{"formula": "Mg2SiO4", "sg": "Cmc21", "case": "Sn substituting for Mg (4-fold site), 1 in 20", "xc": "hybrid DFT (HSE06)", "substitution energy E_sub [eV]": 6.53}
{"formula": "orthorhombic F7FrY2", "sg": "#65", "case": "neutral Fr_i, 30-atom cell, from the pure elements", "xc": "DFT (PBEsol)", "E_form [eV]": 3.04}
{"formula": "monoclinic MnS6Te2", "sg": "#12", "case": "atomically thin sheet, 1 layer", "xc": "DFT (r2SCAN)", "electron affinity [eV]": 5.58}
{"formula": "K2CaCdSb2", "sg": "P-4m2", "case": "In substituting for Cd, 1 in 4", "xc": "DFT (r2SCAN)", "a [angstrom]": 5.019, "c [angstrom]": 8.411, "mean dopant–neighbour distance over the 4 closest atoms [angstrom]": 3.125, "per-atom volume change ΔV/V_0 [%]": 1.558}
{"formula": "monoclinic Ag2Ga2S3Te", "sg": "#5", "case": "Br_S (site 1 of 2), 1 in 12", "xc": "DFT-LDA", "calculated maximum gap around the Fermi energy [eV]": 0.603, "calculated occupied-unoccupied gap [eV]": 0.000}
{"formula": "(001) monoclinic P2Sr surface", "sg": "#14", "case": "5.9 Å film", "xc": "sX-LDA", "calculated electronic band gap [eV]": 0.63, "experimental value": "bulk P2Sr (P21/c): band gap 1.3 eV (UV-vis spectroscopy)"}
{"formula": "(010) monoclinic HfN4TiZr2 surface", "sg": "#12", "case": "6.3 Å film", "xc": "AM05", "vacuum work function [eV]": 2.60}
{"formula": "monoclinic Cd3S5Zn2", "sg": "#5", "xc": "DFT-LDA", "calculated maximum gap around the Fermi energy [eV]": 1.117, "calculated occupied-unoccupied gap [eV]": 1.117}
{"formula": "rhombohedral Ag3Ca4Rh", "sg": "#166", "xc": "vdW-DF-C09", "density of electronic states g(E) within roughly 0.4 eV on either side of the Fermi level [states/eV per atom]": 0.501}
{"formula": "Mg14AgIn", "sg": "P4/mmm", "case": "neutral Mg vacancy (site 5 of 5), 32-atom cell", "xc": "DFT (r2SCAN)", "average nearest-neighbor outward relaxation at the defect site [angstrom]": -0.031, "largest displacement of a host atom [angstrom]": 0.186}
{"formula": "Cd3Hg2S3Se2", "sg": "C2", "case": "(100) surface, 9.4 Å film", "xc": "DFT-LDA", "calculated electronic band gap [eV]": 1.00}
{"formula": "NbMo", "sg": "P4/nmm", "case": "(100) surface, 4.5 Å film", "xc": "HSEsol", "vacuum work function [eV]": 4.50}